Computed values

crystal, symmetry, case, theory, remark, result, experiment
SnSeTe, P3m1, at the lattice parameters of PtSeTe, PBE, -, mean density of states in a window of roughly ±0.2 eV centred on EF 0.373 states/eV per atom; average Fermi velocity 9.719 10⁵ m/s, -
Sc2Se2Te, -, two-dimensional crystal, PBE, -, calculated bandgap 1.09 eV, -
Pt3Ge, C2/m, -, PBEsol, -, average volume per atom 15.0 Å^3/atom, -
CsBiRe2O8, P-3m1, (0001) in-plane biaxial strain of -1.5%, PBEsol, -, average volume per atom 21.5 Å^3/atom, -
PbSnO3, Pm-3m, at 20 GPa, PBE, -, lowest zone-center optical phonon frequency (negative if imaginary) -90.09 cm^-1, -
GaAl2P3, I-4m2, (100) in-plane biaxial strain of -1%, PBEsol, -, εs 11.1, -
Pt4Zn3Ge3, P2/m, -, LDA, doubtful: it includes the strain energy of another functional's geometry, E_form -0.36 eV per atom, -
HfGeO4, I-4m2, -, HSE06, -, calculated bandgap 4.77 eV, -
elemental selenium, P3121, (0001) in-plane biaxial strain of -2.25%, PET-OMAD-S+D3(BJ) (machine-learned potential), -, elastic strain energy 3.716 meV per atom; average in-plane stress (tensile positive) -1.294 GPa, -
Pb3ZrTi2O9, Pm, -, SevenNet-l3i5+D3(BJ) (machine-learned potential), -, average volume per atom 13.6 Å^3/atom, -
BaPbS2, R-3m, -, SevenNet-0 (machine-learned potential), -, shear modulus (VRH average) 21.49 GPa; VRH-averaged elastic modulus E 55.96 GPa; c11 75.07 GPa; c12 32.90 GPa; c13 36.14 GPa; c33 64.52 GPa, -
GeSi13, R3m, +2% biaxial strain in the (0001) plane, optB88-vdW, -, electron band mass 0.28 m_e, -
wurtzite indium(III) arsenide, -, (0001) in-plane biaxial strain of -0.5%, PBEsol, without LO-TO splitting, highest optical phonon frequency at Γ 215 cm^-1, "InAs (P63mc): highest zone-centre phonon = 217.2 cm⁻¹ (nanostructure, 78 K, Raman scattering)"
AgCo5Sn2, Pm, -, MACE-MPA-0 (machine-learned potential), -, average volume per atom 14.0 Å^3/atom, -
ZrSnSe4, -, "two-dimensional crystal, biaxially strained in plane by +0.8%", PET-MAD-S 1.6 (machine-learned potential), -, elastic strain energy 1.281 meV per atom; average in-plane stress (tensile positive) 0.595 N/m, -
CaLaBi2O6, Fm-3m, -, PBE, -, crystal density 6.743 g/cm³; mean nearest-neighbor separation 2.384 Å; a 8.805 Å; average of the 6 shortest interatomic distances from the Bi site 2.201 Å, -
sodium nitrite, Imm2, uniaxial strain ∥ [010]: -1%, SCAN, -, electron band mass 2.91 m_e, -
rock-salt InSb, Fm-3m, -, PBEsol, -, average volume per atom 27.5 Å^3/atom, InSb (F-43m): volume = 33.98 Å³/atom (diffraction)
Hf2ZrGeO8, P2/m, -1.5% biaxial strain in the (001) plane, PBEsol, -, calculated bandgap 2.63 eV, -
SnSi5Ge6, Pm, uniaxial strain ∥ [100]: +1.6%, r2SCAN, -, "calculated direct gap Eg,dir 0.507 eV", -
Au2Cu2InBi, I4mm, -, r2SCAN, -, E_form -0.05 eV per atom, -
ordered Mg0.375Cd0.5Hg0.125Se, Pm, -, TPSS, -, calculated bandgap 1.12 eV, -
W2MoSe6, -, two-dimensional crystal, PBEsol, -, mean nearest-neighbor separation 2.519 Å; thickness t measured between outermost atomic centres 3.347 Å; a 3.268 Å; lattice parameter b 16.98 Å; average of the 3 shortest interatomic distances from the Se site 2.520 Å, -
Al3PAs2, P3m1, -, PBE, -, electron band mass 0.33 m_e, -